Computed values

rVV10 run on SnW4S3Se7 in P3m1, no. 156, lattice fixed to that of SnPt4S3Se7 finished: density of states within about 0.4 eV of the Fermi energy = 0.743 states/eV per atom
HSE06 run on ScNi6P4 in P-6m2, no. 187 finished: density of states within about 0.4 eV of the Fermi energy = 0.301 states/eV per atom
AM05 run on V3Mn6Zn2Cd in Cmmm (remark: doubtful) finished: density of states within about 0.4 eV of the Fermi energy = 0.719 states/eV per atom, spin polarisation near the Fermi level = -16.85 %, maximum spin magnetic moment on a single atom = 2.601 μB
HISS run on ordered Cu5Sn0.5Ge0.5 in C2/m, no. 12, under 6 GPa pressure finished: density of states within about 0.4 eV of the Fermi energy = 0.198 states/eV per atom
r2SCAN run on HfSn2 in I4/mcm, no. 140 finished: density of states within about 0.4 eV of the Fermi energy = 0.476 states/eV per atom
rev-vdW-DF2 run on Cd3Sn3BiAs2Sb3 in Cm, no. 8 finished: density of states within about 0.4 eV of the Fermi energy = 0.196 states/eV per atom, E_mix (ref. CdSnAsSb and CdSnBiSb, both R3m) = -2.996 meV atom⁻¹
r2SCAN+SOC run on V3C2Si in P63/mmc, no. 194, lattice fixed to that of Ti3C2Si finished: density of states within about 0.4 eV of the Fermi energy = 0.823 states/eV per atom
BEEF-vdW run on PtCu3 in Pm-3m finished: density of states within about 0.4 eV of the Fermi energy = 0.442 states/eV per atom
rev-vdW-DF2 run on YLuZrP3 in Cmcm, no. 63 finished: density of states within about 0.4 eV of the Fermi energy = 0.274 states/eV per atom
PBEsol run on SrCa3Sb4N4 in Cm, no. 8 finished: density of states within about 0.4 eV of the Fermi energy = 0.136 states/eV per atom, highest zone-center phonon frequency of the computed cell = 629.8 1/cm, E_mix (ref. CaSbN and SrSbN, both P21/m) = 10.09 meV atom⁻¹
r2SCAN run on ZrTi3Si4 in Cm finished: density of states within about 0.4 eV of the Fermi energy = 0.422 states/eV per atom, highest zone-center phonon frequency of the computed cell = 467.6 1/cm, E_mix (ref. ZrSi and TiSi, both Cmcm) = 35.45 meV atom⁻¹
PBEsol run on Fe2Sb2O7 in C2/m, no. 12 (remark: not the ground state) finished: density of states within about 0.4 eV of the Fermi energy = 0.486 states/eV per atom, spin polarisation near the Fermi level = -86.88 %, maximum spin magnetic moment on a single atom = 3.562 μB
r2SCAN run on LaY3Rh4 in Cm finished: density of states within about 0.4 eV of the Fermi energy = 0.406 states/eV per atom, highest zone-center phonon frequency of the computed cell = 165.3 1/cm, E_mix (ref. LaRh and YRh, both Cmcm) = 8.131 meV atom⁻¹
TM run on MnFe2In3 in P4/mmm, no. 123 finished: density of states within about 0.4 eV of the Fermi energy = 0.805 states/eV per atom, spin polarisation near the Fermi level = -52.57 %, maximum spin magnetic moment on a single atom = 3.160 μB
HSE06 run on Ni2PtAg3Bi6 in R-3, no. 148 finished: density of states within about 0.4 eV of the Fermi energy = 0.306 states/eV per atom
r2SCAN run on PbGe13 in I-4m2, no. 119 finished: density of states within about 0.4 eV of the Fermi energy = 0.056 states/eV per atom
PBEsol+SOC run on LaAl3C3 in P63/mmc finished: density of states within about 0.4 eV of the Fermi energy = 0.241 states/eV per atom
r2SCAN run on rock-salt YS finished: density of states within about 0.4 eV of the Fermi energy = 0.425 states/eV per atom, G_VRH = 47.68 GPa, Young's modulus E in the Hill approximation = 123.5 GPa, C11 = 248.4 GPa, C12 = 26.81 GPa, C44 = 24.90 GPa [measured: shear modulus 48.88 GPa (single crystal, isotropic average of ultrasonic single-crystal elastic constants), Young's modulus 125.5 GPa (single crystal, isotropic average of ultrasonic single-crystal elastic constants), C11 250 GPa, C12 20 GPa, C44 30 GPa]
LDA run on CuNi2Co in P4/mmm, no. 123 finished: density of states within about 0.4 eV of the Fermi energy = 1.454 states/eV per atom, spin polarisation near the Fermi level = -66.39 %, maximum spin magnetic moment on a single atom = 1.623 μB
r2SCAN run on Mo2Pd5Ir in Amm2, no. 38 finished: density of states within about 0.4 eV of the Fermi energy = 0.774 states/eV per atom, highest zone-center phonon frequency of the computed cell = 230.6 1/cm, E_mix (ref. MoIr3 and MoPd3, both P63/mmc) = 10.59 meV atom⁻¹
r2SCAN+SOC run on Sc6InAgZn4 in I4/mmm, no. 139 finished: density of states within about 0.4 eV of the Fermi energy = 0.733 states/eV per atom
vdW-DF-cx run on Hf5ZrRh4Cu2 in I4/mmm, no. 139 finished: density of states within about 0.4 eV of the Fermi energy = 0.788 states/eV per atom
LDA run on Ga5AlN4Sb2 in Pmm2, no. 25 finished: density of states within about 0.4 eV of the Fermi energy = 0.143 states/eV per atom
r2SCAN+SOC run on CuCd2 in Fm-3m, no. 225 finished: density of states within about 0.4 eV of the Fermi energy = 0.377 states/eV per atom
r2SCAN+D3(BJ) run on Zr6Zn4InSn in I4/mmm finished: density of states within about 0.4 eV of the Fermi energy = 0.705 states/eV per atom
LDA run on In5N2PAs2 in Imm2, no. 44 finished: density of states within about 0.4 eV of the Fermi energy = 0.058 states/eV per atom
PBEsol run on NiPt2Au9 in C2/m finished: density of states within about 0.4 eV of the Fermi energy = 0.533 states/eV per atom, G_VRH = 34.50 GPa, Young's modulus E in the Hill approximation = 97.72 GPa, highest zone-center phonon frequency of the computed cell = 185.0 1/cm, E_mix (ref. PtAu3 and NiAu3, both R-3m) = 2.206 meV atom⁻¹, Poisson's ratio (Hill) = 0.416
LDA (VWN) run on Ga2PN in P4/mmm finished: density of states within about 0.4 eV of the Fermi energy = 0.399 states/eV per atom
WC run on LuRu in Pm-3m, no. 221 finished: density of states within about 0.4 eV of the Fermi energy = 0.994 states/eV per atom
HSEsol run on NiPdCu8In2 in Immm, no. 71 finished: density of states within about 0.4 eV of the Fermi energy = 0.280 states/eV per atom
HSE06 run on Ba3FeBi2O9 in P-3m1, no. 164, +2.25% shear, axes [11-20] and [1-100] finished: density of states within about 0.4 eV of the Fermi energy = 0.061 states/eV per atom, spin polarisation near the Fermi level = -38.30 %, maximum spin magnetic moment on a single atom = 4.102 μB, E(ε) − E(0) = 1.751 meV atom⁻¹, shear stress component = 1.688 GPa
HSE06 run on GaP2 in Pa-3 (remark: doubtful) finished: density of states within about 0.4 eV of the Fermi energy = 0.347 states/eV per atom